DFT results

r²SCAN gives intermetallic Ta$_{31}$Bi (Fm$\bar{3}$m) (no spin) an atomic volume of 18 Å³ per atom. r2SCAN+rVV10 gives InGa$_2$P$_3$ (indium gallium phosphide) (Cc) an atomic volume of 22 Å³ per atom. r²SCAN predicts that Au2ZnGa2 (P-3m1) has an atomic volume of 18 Å³ per atom. r2SCAN+rVV10 gives HgZnSe2 (P-4m2) an atomic volume of 26 Å³ per atom. HSE06 gives Pb$_3$ZrTi$_2$O$_9$ (lead zirconium titanium oxide) (Pmm2) an atomic volume of 14 Å³ per atom. r²SCAN gives Pr$_2$IrSi$_2$ (praseodymium iridium silicide) (C2/m) an atomic volume of 22 Å³ per atom. r²SCAN gives intermetallic MnPtZn$_2$ (Fm$\bar{3}$m) an atomic volume of 14 Å³ per atom. r2SCAN+rVV10 gives Nb4O5 (Cmmm) an atomic volume of 12 Å³ per atom. In the lab, Nb4O5 (P42/nmc) shows a volume of 11.83 Å³/atom (diffraction). r2SCAN+rVV10 predicts that Sc5Ga3 (Pbam) (no spin) has an atomic volume of 20 Å³ per atom. r2SCAN+U gives Y7Mn8ScTe8O48 (P-1) an atomic volume of 12 Å³ per atom. PBEsol predicts that HgCd$_3$Se$_4$ (mercury cadmium selenide) (P$\bar{4}$m2) has an atomic volume of 28 Å³ per atom. r2SCAN+rVV10 predicts that tetragonal MgRb$_{2}$SiTe$_{4}$ (I-42m) has an atomic volume of 34 Å³ per atom.